Calculated properties

BPt<sub>4</sub> (#129)
functional: r2SCAN
V/N: 13.9 Å^3/atom

NiPd<sub>2</sub>Se<sub>4</sub> (#12)
functional: r2SCAN
V/N: 18.4 Å^3/atom

Cl<sub>6</sub>KNa<sub>2</sub>Ru (#146)
functional: r2SCAN+rVV10
V/N: 25.0 Å^3/atom

Fe2Pd2Pt (Immm)
functional: r2SCAN
V/N: 14.1 Å^3/atom

Ge<sub>4</sub>V<sub>3</sub>Zr<sub>2</sub> (#62)
functional: r2SCAN
V/N: 15.9 Å^3/atom

LuPoRh (#216)
functional: r2SCAN
V/N: 23.5 Å^3/atom

Ce<sub>2</sub>CoRaS<sub>5</sub> (#140)
functional: r2SCAN
V/N: 23.9 Å^3/atom

AuCu<sub>3</sub>Ge<sub>4</sub>Y<sub>2</sub> (#115)
functional: r2SCAN
V/N: 17.5 Å^3/atom

CoHf<sub>4</sub>P<sub>2</sub>Pd (#6)
functional: r2SCAN
V/N: 16.9 Å^3/atom

Zr2Ti2BiSb (I4mm)
functional: r2SCAN
V/N: 21.3 Å^3/atom

O<sub>14</sub>PW<sub>4</sub> (#19)
functional: r2SCAN+U
V/N: 13.7 Å^3/atom
experiment: volume 13.56 Å³/atom (diffraction)

AgBaInMg<sub>2</sub> (#107)
functional: r2SCAN
V/N: 28.4 Å^3/atom

Li4Sn3V5O16 (P1)
functional: r2SCAN+U
V/N: 10.8 Å^3/atom

Br<sub>12</sub>Ce<sub>7</sub>Fe (#148)
functional: r2SCAN+rVV10
V/N: 33.8 Å^3/atom

KSe<sub>3</sub>Sn (#2)
functional: r2SCAN+rVV10
V/N: 30.6 Å^3/atom

Au<sub>2</sub>IRb<sub>5</sub> (#140)
functional: r2SCAN
V/N: 45.5 Å^3/atom

Ag<sub>6</sub>Cl<sub>12</sub>Pa (#148)
functional: r2SCAN+rVV10
V/N: 24.4 Å^3/atom

Mg<sub>2</sub>NiO<sub>6</sub>Sb (#11)
functional: r2SCAN+U
V/N: 10.1 Å^3/atom

Au<sub>2</sub>LaSr (#38)
functional: r2SCAN
V/N: 28.3 Å^3/atom

LaScIrO6 (P-31c)
functional: r2SCAN
V/N: 13.9 Å^3/atom

Na<sub>2</sub>O<sub>2</sub>PdRb (#58)
functional: r2SCAN
V/N: 18.8 Å^3/atom

Ba2BiS3 (Immm)
functional: r2SCAN+rVV10
V/N: 29.9 Å^3/atom

Ga<sub>2</sub>Rh<sub>3</sub>Zn (#123)
functional: r2SCAN
V/N: 13.4 Å^3/atom

BrLuPo (#59)
functional: r2SCAN+rVV10
V/N: 34.3 Å^3/atom